First-principles data

When chalcopyrite MgSiN2 [I-42d] (-2.4% biaxial strain in the (001) plane) is calculated with DFT-r2SCAN (remark: without LO-TO splitting), the highest phonon wavenumber at q = 0 (without LO–TO splitting) is 897 cm^-1. Experimentally, unstrained MgSiN2 (wurtzite-derived orthorhombic, Pna21) has a highest zone-centre phonon of 1026 cm⁻¹ (powder, Raman).
When hexagonal WN [P-6m2, No. 187] (at 4 GPa) is calculated with DFT-PBEsol (remark: without LO-TO splitting), the highest phonon wavenumber at q = 0 (without LO–TO splitting) is 495 cm^-1.
We ran DFT (LDA) on ScSb [Fm-3m, No. 225] (on the lattice of ScAs) (remark: without LO-TO splitting) and found that its highest phonon wavenumber at q = 0 (without LO–TO splitting) is 322 cm^-1.
When ordered In$_{0.6}$Ga$_{0.4}$P [R3m, No. 160] is calculated with DFT-PBEsol (remark: without LO-TO splitting), the highest phonon wavenumber at q = 0 (without LO–TO splitting) is 364 cm^-1.
We ran DFT-PBEsol on GaAl$_2$B$_3$N$_6$ [P3m1, No. 156] (remark: without LO-TO splitting) and found that its highest phonon wavenumber at q = 0 (without LO–TO splitting) is 1205 cm^-1.
When ordered Cd$_{0.5}$Zn$_{0.5}$S [P3m1, No. 156] is calculated with SevenNet-l3i5 (machine-learned potential) (remark: without LO-TO splitting), the highest phonon wavenumber at q = 0 (without LO–TO splitting) is 306 cm^-1.
We ran SevenNet-0 (machine-learned potential) on Mg$_2$ZnO$_3$ [P-3m1, No. 164] (remark: without LO-TO splitting) and found that its highest phonon wavenumber at q = 0 (without LO–TO splitting) is 594 cm^-1.
When hexagonal Y$_2$O$_3$ [P-3m1, No. 164] is calculated with DFT-PBE (remark: without LO-TO splitting), the highest phonon wavenumber at q = 0 (without LO–TO splitting) is 485 cm^-1. As measured, Y2O3 (Ia-3) has a highest zone-centre phonon of 592 cm⁻¹ (powder, Raman).
When Na$_2$PtO$_2$ [Immm, No. 71] (-1.2% biaxial strain in the (001) plane) is calculated with PET-OMAD-S (machine-learned potential) (remark: without LO-TO splitting), the highest phonon wavenumber at q = 0 (without LO–TO splitting) is 570 cm^-1.
We ran PET-OMat-S (machine-learned potential) on TiWO$_5$ [Pmn2$_1$, No. 31] (remark: without LO-TO splitting) and found that its highest phonon wavenumber at q = 0 (without LO–TO splitting) is 942 cm^-1.
When ordered Cd$_{0.5}$Zn$_{0.5}$Se$_{0.5}$Te$_{0.5}$ [P3m1, No. 156] is calculated with DFT-PBE (remark: without LO-TO splitting), the highest phonon wavenumber at q = 0 (without LO–TO splitting) is 192 cm^-1.
When anatase (TiO$_2$) (-1.5% biaxial strain in the (001) plane) is calculated with DFT-PBE (remark: without LO-TO splitting), the highest phonon wavenumber at q = 0 (without LO–TO splitting) is 631 cm^-1. In the lab, unstrained TiO2 (anatase, I41/amd) shows a highest zone-centre phonon of 639 cm⁻¹ (powder, Raman).
When cotunnite-type BaI$_2$ (+0.75% uniaxial strain along [100]) is calculated with DFT-PBE (remark: without LO-TO splitting), the highest phonon wavenumber at q = 0 (without LO–TO splitting) is 98 cm^-1.
When 3R-AgInO$_2$ (-1.2% biaxial strain in the (10-10) plane) is calculated with DFT-PBEsol (remark: without LO-TO splitting), the highest phonon wavenumber at q = 0 (without LO–TO splitting) is 620 cm^-1. Experimentally, unstrained AgInO2 (3-layer polytype, R-3m) has a highest zone-centre phonon of 614 cm⁻¹ (powder, Raman).
When CsCl-type MgLa is calculated with DFT-PBE (remark: without LO-TO splitting), the highest phonon wavenumber at q = 0 (without LO–TO splitting) is 194 cm^-1.
We ran DFT-PBEsol on Mg3ZnF8 [Pmmm] (remark: without LO-TO splitting) and found that its highest phonon wavenumber at q = 0 (without LO–TO splitting) is 515 cm^-1.
We ran MACE-MPA-0 (machine-learned potential) on ordered PdNi$_3$Ge$_{0.5}$Si$_{3.5}$ [Pm, No. 6] (remark: without LO-TO splitting) and found that its highest phonon wavenumber at q = 0 (without LO–TO splitting) is 370 cm^-1.
When ordered GaP$_{0.8}$As$_{0.2}$ [I-4m2, No. 119] is calculated with PET-OMAD-S (machine-learned potential) (remark: without LO-TO splitting), the highest phonon wavenumber at q = 0 (without LO–TO splitting) is 369 cm^-1.
We ran DFT-PBE on ordered Hg$_{0.5}$Zn$_{0.5}$Se$_{0.5}$Te$_{0.5}$ [R3m, No. 160] (-1.2% biaxial strain in the (0001) plane) (remark: without LO-TO splitting) and found that its highest phonon wavenumber at q = 0 (without LO–TO splitting) is 194 cm^-1.
When Sr$_2$RuBiO$_6$ [Fm-3m, No. 225] is calculated with PET-OMat-S (machine-learned potential) (remark: not the ground state; without LO-TO splitting), the highest phonon wavenumber at q = 0 (without LO–TO splitting) is 703 cm^-1.
We ran SevenNet-0 (machine-learned potential) on TiCoSi [P-62m, No. 189] (+1% biaxial strain in the (0001) plane, other dimensions held) (remark: without LO-TO splitting) and found that its highest phonon wavenumber at q = 0 (without LO–TO splitting) is 378 cm^-1.
When ordered WSe$_{0.5}$Te$_{1.5}$ [P3m1, No. 156] is calculated with PBE+D3(BJ) (remark: without LO-TO splitting), the highest phonon wavenumber at q = 0 (without LO–TO splitting) is 274 cm^-1.
We ran DFT-PBEsol on LaCuOSe [P4/nmm, No. 129] (-0.5% biaxial strain in the (110) plane) (remark: without LO-TO splitting) and found that its highest phonon wavenumber at q = 0 (without LO–TO splitting) is 444 cm^-1.
We ran DFT-PBE on HfO$_2$ [P4$_2$/nmc, No. 137] (-2% uniaxial strain along [001]) (remark: without LO-TO splitting) and found that its highest phonon wavenumber at q = 0 (without LO–TO splitting) is 663 cm^-1. When unstrained HfO2 (P21/c) is measured, the highest zone-centre phonon is 773 cm⁻¹ (Raman scattering).
We ran DFT-PBE on Al4As3P [P-43m] (remark: without LO-TO splitting) and found that its highest phonon wavenumber at q = 0 (without LO–TO splitting) is 385 cm^-1.
We ran SevenNet-0 (machine-learned potential) on Cs$_2$GeI$_6$ [Fm-3m, No. 225] (remark: without LO-TO splitting) and found that its highest phonon wavenumber at q = 0 (without LO–TO splitting) is 129 cm^-1.
When ordered Ge$_{0.5}$Si$_{0.5}$O$_2$ [Cmmm, No. 65] is calculated with DFT-PBEsol (remark: without LO-TO splitting), the highest phonon wavenumber at q = 0 (without LO–TO splitting) is 871 cm^-1.
When Li$_2$AgCl$_3$ [Immm, No. 71] (+0.8% biaxial strain in the (100) plane) is calculated with DFT-PBEsol (remark: without LO-TO splitting), the highest phonon wavenumber at q = 0 (without LO–TO splitting) is 279 cm^-1.
We ran PET-MAD-S 1.6 (machine-learned potential) on ordered In$_{0.5}$Al$_{0.5}$P$_{0.5}$Sb$_{0.375}$As$_{0.125}$ [R3m, No. 160] (-0.5% biaxial strain in the (0001) plane) (remark: without LO-TO splitting) and found that its highest phonon wavenumber at q = 0 (without LO–TO splitting) is 416 cm^-1.
We ran PET-OMat-S (machine-learned potential) on YInGaAs$_3$ [C2/m, No. 12] (remark: without LO-TO splitting) and found that its highest phonon wavenumber at q = 0 (without LO–TO splitting) is 199 cm^-1.
We ran MACE-MPA-0 (machine-learned potential) on Ni7Pd [Fm-3m] (remark: without LO-TO splitting) and found that its highest phonon wavenumber at q = 0 (without LO–TO splitting) is 286 cm^-1.
We ran rev-vdW-DF2 on PdSeS [P2$_1$/c, No. 14] (remark: without LO-TO splitting) and found that its highest phonon wavenumber at q = 0 (without LO–TO splitting) is 408 cm^-1.